First-principles data

Calculations on HgBe3S2Te2 (space group R3m) with optB88-vdW (remark: doubtful: it includes the strain energy of another functional's geometry) yield an E_form of -0.64 eV/atom. With LDA, we obtain for CdIn2GeAs4 (space group I-42m, No. 121) (remark: doubtful: it includes the strain energy of another functional's geometry) an E_form of -0.12 eV/atom. With BEEF-vdW, we obtain for AgMgSn (space group I4mm, No. 107) an E_form of -0.07 eV/atom. With r2SCAN, we obtain for ordered InAs0.25Sb0.75 (space group I-42m, No. 121) an E_form of -0.27 eV/atom. Calculations on TiTaWAl (space group P4mm, No. 99) with r2SCAN yield an E_form of -0.25 eV/atom. With r2SCAN, we obtain for ordered In0.75Al0.25P0.625As0.375 (space group Cm, No. 8) an E_form of -0.45 eV/atom. Calculations on Hg3PtSn8 (space group Pm-3m, No. 221) with HSE06 yield an E_form of 0.04 eV/atom. Calculations on Cs4TeHI (space group I4mm, No. 107) with rev-vdW-DF2 yield an E_form of -1.05 eV/atom. With PBEsol, we obtain for ordered In2Sn0.5Ge0.5S (space group I-4, No. 82) an E_form of -0.19 eV/atom. Calculations on Ag3VS3Se (space group R3m, No. 160) with MACE-MPA-0 (machine-learned potential) yield an E_form of -0.38 eV/atom. Calculations on HfW2N (space group Cmmm, No. 65) with PET-OMat-S (machine-learned potential) yield an E_form of -0.36 eV/atom. Calculations on KAgO2 (space group C2/c, No. 15) with SevenNet-l3i5 (machine-learned potential) yield an E_form of -0.67 eV/atom. Calculations on BaCuP (space group I4_1md, No. 109) with PBEsol yield an E_form of -0.74 eV/atom. With MACE-MPA-0 (machine-learned potential), we obtain for CuAgMnSbS4 (space group I-4, No. 82) an E_form of -0.27 eV/atom. With PBEsol, we obtain for Ca2ZnN2 (space group C2/m, No. 12) an E_form of -0.70 eV/atom. In the lab, Ca2ZnN2 (I4/mmm) shows a formation enthalpy of -379 kJ/mol (298 K, calorimetry). With r²SCAN+D3(BJ), we obtain for K4SeTe (space group R-3m) an E_form of -1.26 eV/atom. Calculations on Ca2LuWO6 (space group C2/m, No. 12) with PBEsol yield an E_form of -2.90 eV/atom. With HSE06, we obtain for Ga2Al2BP5 (space group R3m, No. 160) an E_form of -0.42 eV/atom. Calculations on ordered Mg0.5Hg0.5S (space group Pmc2_1, No. 26) with r2SCAN yield an E_form of -0.94 eV/atom. Calculations on Al3BN2P2 (space group P-4m2, No. 115) with LDA yield an E_form of -0.94 eV/atom. Calculations on ZnN2 (space group C2/m, No. 12) with r²SCAN+rVV10 yield an E_form of 0.22 eV/atom. Calculations on ordered Zn0.25Cd0.75O2 (space group R-3, No. 148) with r²SCAN+rVV10 yield an E_form of -0.76 eV/atom. With PET-OMat-S (machine-learned potential), we obtain for ordered SnS1.5Te0.25Se0.25 (space group Pm, No. 6) (remark: doubtful: it includes the strain energy of another functional's geometry) an E_form of -0.31 eV/atom. With WC, we obtain for Hf2TiSb (space group P4/mmm, No. 123) (remark: doubtful: it includes the strain energy of another functional's geometry) an E_form of -0.30 eV/atom.